First-principles data

When Sr2TiO4 (I4/mmm) is measured, the volume is 13.58 Å³/atom (diffraction). We ran DFT-PBEsol on Ruddlesden-Popper Sr2TiO4 (I4/mmm) and found that its V/N is 13.4 Å3/atom.